DFT results

| compound | symmetry | system | theory | remark | atomic volume [Å3/atom] | measured |
|---|---|---|---|---|---|---|
| HfZr2MoN4 | P-6m2 | - | PET-MAD-S 1.6 (machine-learned potential) | - | 11 | - |
| As2Ba3Be3H3P | R3 | - | DFT-LDA | - | 17 | - |
| Ga2Zr | Cmcm | - | PET-OMAD-S (machine-learned potential) | - | 18 | Ga2Zr (Cmmm): volume 17.69 Å³/atom (diffraction) |
| AlGa2InSb4 | C2/m | - | SCAN+rVV10 | - | 24 | - |
| IrMo6Pt | Pm-3 | - | DFT (r2SCAN) | - | 15 | - |
| In3AlAs4 | R3m | - | DFT (r2SCAN) | - | 27 | - |
| Bi2O2Te | I4/mmm | +1.6% biaxial strain in the (001) plane | DFT (PBEsol) | - | 20 | - |
| GeVW | P-62m | - | PET-OMAD-S (machine-learned potential) | - | 15 | - |
| Ge2LaPdSi | I4mm | +2% biaxial strain in the (100) plane | hybrid DFT (HSE06) | - | 20 | - |
| Cu3Li | Pmm2 | - | AM05 | - | 12 | - |
| BaLa2O4 | Fd-3m | - | DFT (r2SCAN) | - | 21 | - |
| Ba2SeSr2Te7Ti2 | P1 | at 2 GPa | MACE-MPA-0+D3(BJ) (machine-learned potential) | - | 32 | - |
| B3 CaSe | - | - | DFT (PBEsol) | - | 34 | - |
| MoSiV2 | Ama2 | - | PET-MAD-S 1.6 (machine-learned potential) | - | 13 | - |
| CdO2S2Zn3 | C2 | +1% biaxial strain in the (001) plane | PET-OMAD-S+D3(BJ) (machine-learned potential) | - | 16 | - |
| BaCu2LaZn2 | P-3m1 | - | DFT (r2SCAN) | - | 24 | - |
| CrMoV2 | Cmmm | - | hybrid DFT (HSE06) | - | 13 | - |
| Au | - | -1.5% uniaxial strain along [001] | WC | doubtful: the k-mesh, or the interpolation on it, may be too coarse | 17 | unstrained Au (Fm-3m): volume 16.96 Å³/atom (diffraction) |
| SiS2 | P42/mnm | - | vdW-DF3-opt1 | - | 18 | SiS2 (I-42d): volume 21.34 Å³/atom (diffraction) |
| N4Ti4Zr | I4/m | -3% biaxial strain in the (001) plane | MACE-MPA-0 (machine-learned potential) | - | 11 | - |
| Ni2Sn3 | P-3m1 | - | MACE-MPA-0 (machine-learned potential) | - | 19 | - |
| ordered MgSe0.25Te0.75 | I-42m | - | hybrid DFT (HSE06) | - | 32 | - |
| Mg4SnTe5 | Immm | - | MS1 | - | 28 | - |
| BCl | P42/nmc | at 2 GPa | r²SCAN+D3(BJ) | - | 19 | BCl (P42/nmc) at ambient pressure: volume 22.29 Å³/atom (diffraction) |
| RbAuSeS | Pmc21 | - | WC | - | 27 | - |
| InLa3Tl | Imm2 | - | PET-OMAD-S (machine-learned potential) | - | 31 | - |
| Al2Br6Ra | R3 | - | r²SCAN+D3(BJ)-ATM+SOC | - | 37 | - |
| ordered Mg0.75Cd0.25O | Pmmm | - | vdW-DF3-opt1 | - | 10 | - |
| Al2GaInNSb3 | Amm2 | - | PET-MAD-S 1.6 (machine-learned potential) | - | 27 | - |
| C3HfTi2 | Immm | - | PET-OMat-S (machine-learned potential) | - | 11 | - |
| As2Na4Zn | R-3m | -2.4% biaxial strain in the (0001) plane | PET-MAD-S 1.6 (machine-learned potential) | - | 25 | - |
| ordered ScP0.5As0.5 | R-3m | - | PET-OMAD-S (machine-learned potential) | - | 19 | - |